Calculated properties

| Compound | Space group | Case | Method | Remark | Result | experiment |
|---|---|---|---|---|---|---|
| BaAl2ZrO6 | P4/mmm | - | PET-OMat-S (machine-learned potential) | - | isotropic shear modulus μ (Hill approximation) 114.5 GPa; VRH Young's modulus 284.6 GPa; C11 297.7 GPa; C12 159.6 GPa; C13 107.2 GPa; C33 315.4 GPa | - |
| rock-salt PbTe | Fm-3m | - | vdW-DF-cx | - | incompressibility 45 GPa | bulk modulus = 41.1 GPa (NaCl type, single crystal, 298 K, ultrasonic) |
| rock-salt ScSb | Fm-3m | - | PET-OMat-S (machine-learned potential) | - | incompressibility 64 GPa | bulk modulus = 58 GPa (powder, synchrotron X-ray diffraction under pressure) |
| WMoS2Se2 | P-6m2 | +0.75% uniaxial strain along [1-100] | PBE+D3(BJ) | - | average strain perpendicular to the loading direction -0.129 % | - |
| NiS | Fm-3m | under biaxial strain of +1% in the (001) plane, other dimensions fixed | DFT-r2SCAN | - | DOS(EF) 0.638 states/eV per atom; average electron speed at the Fermi level 7.014 10⁵ m/s; ΔE vs. the undeformed cell 2.464 meV atom⁻¹; avg. in-plane stress (+ = tension) 3.353 GPa | - |
| W3VS7Se | P3m1 | - | PBE+D3(BJ) | - | atomic volume 17 Å^3/atom | - |
| SbB2N3 | Cmcm | keeping the AlB2N3 lattice | TPSS | - | electronic DOS in a window of about ±0.4 eV centered on the Fermi energy 0.153 states/eV per atom | - |
| Nb2WCrN4 | Amm2 | +1% biaxial strain in the (001) plane | PET-OMat-S (machine-learned potential) | - | ΔE vs. the undeformed cell 4.159 meV atom⁻¹; avg. in-plane stress (+ = tension) 6.344 GPa | - |
| Nb2CuAl | Pmmm | - | PET-MAD-S 1.6 (machine-learned potential) | - | atomic volume 16 Å^3/atom | - |
| ordered Cs0.5Na0.5PbBr3 | P4/mmm | - | DFT-PBE | - | calculated min. direct gap 1.517 eV | - |
| PtPdFe2 | Pmmm | - | DFT-PBE | - | atomic volume 14 Å^3/atom | - |
| InBN2 | P3m1 | - | DFT-PBEsol | doubtful: the cell is unstable against strain in DFT | C11 31.16 GPa; C12 330.0 GPa; C13 110.0 GPa; C33 563.3 GPa; C44 49.03 GPa | - |
| double perovskite Ca2TiSiO6 | - | - | DFT (LDA) | - | CBM effective mass 0.96 m₀ | - |
| CaMn4O8 | R-3m | - | DFT-PBEsol | - | E_form -2.0 eV/atom | - |
| HfNbW2Mo2 | Imm2 | keeping the HfZrW2Mo2 lattice | DFT-r2SCAN | - | electronic DOS in a window of about ±0.2 eV centered on the Fermi energy 0.499 states/eV per atom | - |
| tetragonal WSi2 | I4/mmm | -1.5% biaxial strain in the (001) plane | DFT-PBE | - | atomic volume 13 Å^3/atom | unstrained WSi2 (I4/mmm): volume = 13.48 Å³/atom (diffraction) |
| 21R-SiC | R3m | -3% [1-100] uniaxial strain, lateral dimensions fixed | DFT-PBEsol | - | calculated energy gap 1.4 eV | unstrained SiC (21R, R3m): band gap = 2.86 eV (4.2 K, indirect, exciton gap (exciton binding energy not added)) |
| ordered NaAuSe0.5Te0.5 | P4mm | - | PET-OMat-S (machine-learned potential) | without LO-TO splitting | highest phonon wavenumber at q = 0 (without LO–TO splitting) 156 1/cm | - |
| TaCo3 | Pm-3m | keeping the TaRu3 lattice | DFT-PBE | - | incompressibility 80 GPa | - |
| MgNb2O6 | P-42_1m | +0.75% [110] uniaxial strain | DFT-PBE | - | atomic volume 12 Å^3/atom | unstrained MgNb2O6 (Pbcn): volume = 11.31 Å³/atom (diffraction) |
| NbVO4 | Cmmm | +1.5% [001] uniaxial strain | revTPSS | - | net magnetic moment μ 0.3 μ_B/atom | - |
| Mn2FeNi | P4/mmm | -1.5% biaxial strain in the (100) plane | DFT-PBEsol | - | electronic DOS in a window of about ±0.2 eV centered on the Fermi energy 1.016 states/eV per atom; average electron speed at the Fermi level 2.316 10⁵ m/s; spin polarization ratio near the Fermi energy 27.81 %; largest on-site spin moment 2.747 μB; ΔE vs. the undeformed cell 2.625 meV atom⁻¹; avg. in-plane stress (+ = tension) -2.319 GPa | - |
| Co3NiSi8 | I4/mmm | - | GFN1-xTB (tight binding) | - | atomic volume 14 Å^3/atom | - |
| 1T-PtSe2 | P-3m1 | -1.5% biaxial strain in the (0001) plane | PBE+D3(BJ) | - | electronic DOS in a window of about ±0.2 eV centered on the Fermi energy 0.243 states/eV per atom; ΔE vs. the undeformed cell 5.415 meV atom⁻¹; avg. in-plane stress (+ = tension) -2.933 GPa | - |